Calculated properties

| crystal | space group | system | functional | remark | result | measured |
|---|---|---|---|---|---|---|
| rhombohedral Hg2Zn2S3Se | R3m, no. 160 | - | r²SCAN | - | computed minimum direct band gap 0.574 eV | - |
| tetragonal MgCdZn2O4 | I-42m, no. 121 | - | PET-MAD-S 1.6+D3(BJ) (machine-learned potential) | - | second-order elastic constant C44 55.13 GPa; νH 0.385; vL (polycrystal) 5.674 km s⁻¹; transverse sound velocity vt of the polycrystalline aggregate 2.457 km s⁻¹; Debye temperature ΘD from the average sound velocity 354.9 K | - |
| rhombohedral lanthanum gallium oxide | R-3c, no. 167 | - | r²SCAN | - | atomic volume 11.8 Å³ per atom | volume 11.91 Å³/atom (diffraction) |
| rhombohedral W4Nb3 | R3m, no. 160 | - | GGA-PBEsol | - | compression modulus 260 GPa | - |
| tetragonal La4Cu4O4SSe3 | P4mm, no. 99 | - | r²SCAN | without LO-TO splitting | top zone-centre optical mode 531 1/cm | - |
| trigonal Hf3ZrSe5Te3 | P3m1, no. 156 | - | r²SCAN+rVV10 | - | computed bandgap 0.00 eV | - |
| wurtzite ZnTe | P63mc | +3% biaxial strain in the (11-20) plane, other dimensions held | HSE | - | mean nearest-neighbour distance 2.701 angstrom; shortest Zn–neighbor distance in the first coordination shell 2.701 angstrom; first-shell Zn bond distance (max.) 2.737 angstrom | - |
| Cu4Hg2SiGeS8 | Pm | +0.5% uniaxial strain along [100] | HSE | - | lowest q = 0 optical phonon frequency ν_opt (minus sign if imaginary) 36.51 1/cm | - |